| Crystal | Symmetry | Functional | Compression modulus [GPa] | experimental value |
|---|---|---|---|---|
| GdB6 | Pm-3m | B3LYP | 176 | bulk modulus = 190 GPa (single crystal, 298 K, X-ray compression) |
| RTP (RbTiO(PO4)) | - | revPBE | 69 | - |
| rutile NiF2 | P42/mnm | vdW-DF2 | 104 | bulk modulus = 120.71 GPa (rutile, 300 K, adiabatic, Hill average from single-crystal elastic constants, ultrasonic pulse) |
| h-HoMnO3 | - | PBE | 156 | - |
| GdAlO3 perovskite | Pnma | revPBE | 174 | bulk modulus = 203 GPa (perovskite, isotropic aggregate) |
| rock-salt NaF | - | r²SCANh | 56 | bulk modulus = 48.5 GPa |
| galenobismutite (PbBi2S4) | - | r²SCAN, Reuss's bound, as under hydrostatic pressure | 30 | bulk modulus = 43.9 GPa (galenobismutite, single crystal, single-crystal X-ray diffraction) |
| paraguanajuatite (Bi2Se3) | - | PBE, Reuss's bound, as under hydrostatic pressure | 3 | bulk modulus = 53 GPa (rhombohedral tetradymite, 300 K, high-pressure powder XRD) |
| TmPO4 | I4_1/amd | r2SCAN | 164 | bulk modulus = 135 GPa (zircon, high-pressure powder XRD) |
| CTGS (Ca3Ga3TaSi2O14) | - | r²SCANh | 115 | - |
| alpha-CsCl | Pm-3m | HSE06 | 16 | bulk modulus = 18 GPa (cubic, polycrystal, 293 K) |
| alpha-PbAlO(BO3) | - | r2SCAN | 86 | - |